Simulation summary

[r2SCAN] AgSe5 [C2, #5]: calculated E_gap = 0.85 eV
[r²SCAN+U] Na5V2N2F10 [P-1, #2]: heat of formation = -2.66 eV atom⁻¹
[PBE] Cr5MnB4 [P4/m, #83]: shear modulus = 201 GPa, modulus of elasticity = 488 GPa
[r2SCAN] Gd2Rh6B [R3m, #160]: K0 = 180 GPa
[r2SCAN] lithium monophosphide (LiP) [P21/c, #14]: mean atomic volume = 15.7 A^3/atom [measured: volume = 15.58 Å³/atom (diffraction)]
[r²SCAN+U+rVV10] AgCoBr3 [R3c, #161]: magnetic moment = 0.00 μ_B/atom
[r2SCAN] LuHfPt4Sn2 [P63/mmc]: calculated E_gap = 0.00 eV
[r2SCAN] LiBiO2 [Iba2]: ρ = 7.01 g/cm³, cohesion energy = 3.99 eV atom⁻¹
[r2SCAN] MgPtPb [Pnma, #62]: magnetic moment = 0.00 μ_B/atom
[r2SCAN] Gd2MnFeC4 [Amm2, #38]: ρ = 7.65 g/cm³, energy relative to competing phases = 6 meV/atom, cohesion energy = 6.08 eV atom⁻¹, DOS at EF = 0.35 per eV per atom
[HSE06] sulvanite-type Cu3TaSe4 [P-43m]: calculated E_gap = 2.53 eV [measured: band gap = 2.35 eV]
[PBE] Y2RuPtGa2 [Pmn21, #31]: ρ = 8.71 g/cm³, energy relative to competing phases = -20 meV/atom, cohesion energy = 5.14 eV atom⁻¹, DOS at EF = 0.60 per eV per atom
[r²SCAN+U+rVV10] KMnO2 [C2/m]: ρ = 3.99 g/cm³, energy relative to competing phases = -84 meV/atom
[r2SCAN] TiWCo2Ge2 [I-42d, #122]: heat of formation = -0.39 eV atom⁻¹
[r²SCAN+rVV10] K2Na2SiSe4 [Ccc2]: magnetic moment = 0.00 μ_B/atom
[r2SCAN] Cr3NiSb4 [Fmm2, #42]: maximum magnetic moment on an individual atom = 3.16 μ_B, net magnetization = 0.00 T, magnitude of the spin polarization at the Fermi level = 0.0 %, ferromagnetic stabilization energy relative to the lowest competing magnetic order = -119 meV per magnetic atom
[r²SCAN+U] NiIrF6 [R-3, #148]: maximum magnetic moment on an individual atom = 1.75 μ_B, net magnetization = 0.36 T, ferromagnetic stabilization energy relative to the lowest competing magnetic order = 4 meV per magnetic atom
[PBE] Li2CaGe [Fm-3m, #225]: ρ = 2.89 g/cm³, energy relative to competing phases = 2 meV/atom, cohesion energy = 2.64 eV atom⁻¹, DOS at EF = 0.02 per eV per atom
[r²SCAN+rVV10] PbPd2O6 [P-31m, #162]: mean atomic volume = 12.5 A^3/atom
[r²SCAN+rVV10] Sr3Zn2Sn2N6 [R-3m, #166]: shear modulus = 81 GPa, modulus of elasticity = 204 GPa
[PBEsol+DMFT at 600 K] Li2CoMnO4 [P2/m, #10], double counting: following, kelvin: 600: relative spectral weight of the magnetic ions at the poorer edge of that gap = 5 %
[PBE] RbPbLuF6 [P-1, #2], non-spin-polarized: mean atomic volume = 16.2 A^3/atom
[r2SCAN] Hf6OsGa2 [P-62m, #189]: shear modulus = 55 GPa, modulus of elasticity = 145 GPa
[r2SCAN] CsLiSe2 [I4/mcm]: heat of formation = -1.07 eV atom⁻¹